DFT results

1. (001) AlY2 surface (Pnma, orthorhombic), 4.7 Å thick: optB88-vdW work function φ 2.7 eV
2. (100) PdSc3Ge3 surface (C2/m, monoclinic), 9.5 Å thick: HSE density of electronic states g(E) within roughly 0.2 eV on either side of the Fermi level 0.463 states/eV per atom
3. B-type gadolinium oxide: GGA-PBEsol cell parameter a 13.99 Å, cell length b 3.541 Å, cell length c 8.689 Å, lattice angle β of the conventional cell 100.1 deg [experiment: a = 14.06, b = 3.572, c = 8.75 Å (powder X-ray diffraction, on the paper's own axes)]
4. ZrMgK2Se2S2 (P2/m, monoclinic): GGA-PBEsol (remark: doubtful) direction-averaged hole mass mh (harmonic mean) 0.647 m_e
5. Ta2WV2C5 (R3m, rhombohedral), neutral carbon monovacancy (site 3 of 5), calculated in a cell of 40 atoms: r²SCAN (remark: doubtful: the cells may differ in a second way, such as a distortion that only some of them made, so their differences needn't come from the stated change) density of electronic states g(E) within roughly 0.4 eV on either side of the Fermi level 0.442 states/eV per atom
6. (010) CrLaOSe2 surface (C2/m, monoclinic), 5.8 Å thick: r2SCAN+rVV10 (remark: doubtful: it includes the strain energy of another functional's geometry) surface energy σ 1.2 J m⁻²
7. (11-20) MnBaP2S8 surface (P-3, trigonal), 8.7 Å thick: HSE (remark: doubtful) net magnetization 0.2 μ_B/atom
8. InZnMg3 (C2/m, monoclinic): r²SCAN calculated Eg 0.0 eV
9. Al4CoRh2 (P4/mmm, tetragonal), nickel-for-rhodium substitution (site 1 of 2), substituted fraction x = 1/8: MACE-MPA-0 (machine-learned potential) ΔE_sub 0.8 eV
10. Cu4Au3Mn (Pmma, orthorhombic), iron-for-manganese substitution, substituted fraction x = 1/4: r²SCAN ΔE_sub 0.9 eV
11. ZnAg2SiS2Te2 (Fmm2, orthorhombic): GGA-PBEsol density of electronic states g(E) within roughly 0.4 eV on either side of the Fermi level 0.082 states/eV per atom
12. Sc2SbTe (R-3m): DFT-LDA calculated Eg 0.0 eV
13. (100) Ti5Si surface (Cmmm, orthorhombic), 7.8 Å thick: HISS work function φ 3.8 eV
14. PbSnIr2 (Amm2, orthorhombic): GGA-PBEsol calculated Eg 0.0 eV
15. LaOAt (P4/nmm, tetragonal): r2SCAN+D3(BJ) heat of formation -3.1 eV/atom
16. Ru5Nb3Ta2 (P2/m, monoclinic), neutral tantalum monovacancy, 30-site supercell, all Δμ = 0 relative to the elemental phases: PET-OMAD-S (machine-learned potential) defect formation enthalpy ΔHf 2.8 eV
17. (010) bismuth vanadate surface (Pbcn, orthorhombic), 11.9 Å thick: r2SCAN+rVV10 calculated min. direct gap 2.867 eV
18. (10-10) NiScLaP2 surface (P63mc, hexagonal), 3.5 Å thick: r²SCAN surface energy σ 1.6 J m⁻²
19. Ce6Ge3Br4Cl2 (C2/m, monoclinic): rev-vdW-DF2 D_calc 5.345 g/cc, mean NN distance 2.933 Å, cell parameter a 7.308 Å, cell length b 12.67 Å, cell length c 9.727 Å, lattice angle β of the conventional cell 90.42 deg
20. HgMnCd2Te4 (Pmm2, orthorhombic), iron-for-manganese substitution, substituted fraction x = 1/4: Hartree-Fock net spin magnetic moment per cell 1 μ_B, maximum local spin moment 4.847 μ_B
21. Ni12Gd2As7 (P-6, hexagonal), lutetium-for-gadolinium substitution (15-fold site), substituted fraction x = 1/4: r²SCAN ΔE_sub 0.2 eV
22. GaAu2Mn (Fm-3m, cubic), cadmium-for-gallium substitution, substituted fraction x = 1/8: PBEsol+DMFT largest paramagnetic-state d-shell local moment at long times 3.789 μ_B, instantaneous d-shell moment (maximum over sites) 3.881 μ_B
23. PtSnTaS6 (Cm, monoclinic), atomically thin sheet, 1L: SOGGA (remark: doubtful: it includes the strain energy of another functional's geometry) heat of formation -0.6 eV/atom
24. indium nitride (I4/mmm, tetragonal), neutral nitrogen monovacancy, -2.4% biaxial strain in the (001) plane, 32-atom supercell: LAK density of electronic states g(E) within roughly 0.4 eV on either side of the Fermi level 0.161 states/eV per atom
25. In2ScN3 (P-3m1, trigonal), hafnium-for-scandium substitution, substituted fraction x = 1/4: GGA-PBEsol ΔE_sub 1.0 eV
26. (001) gadolinium scandate surface (P21/m, monoclinic), 12.0 Å thick: GGA-PBEsol electron affinity χ 2.4 eV
27. IrCo2Al4 (R-3m), neutral N interstitial, 28-atom cell, from the pure elements: r²SCAN defect formation enthalpy ΔHf 0.6 eV
28. PtCoIr2 (R3m, rhombohedral): MACE-MPA-0 (machine-learned potential) average volume per atom 14 Å³ per atom
29. (10-10) NiMnSe2 surface (P-3m1, trigonal), 12.6 Å thick: GGA-PBEsol work function φ 5.0 eV
30. TaWAs3 (C2/m, monoclinic): GGA-PBEsol average volume per atom 18 Å³ per atom
31. Ag3Pt2 (P2/m, monoclinic), neutral silver monovacancy (site 2 of 3), Pt-rich limit, 30-atom supercell: TM (remark: doubtful: it includes the strain energy of another functional's geometry) defect formation enthalpy ΔHf 1.7 eV
32. Pb7Se2Te5 (P-1, triclinic), antimony-for-lead substitution (site 1 of 4), substituted fraction x = 1/14: HSE calculated electronic gap between occupied and empty levels 0.000 eV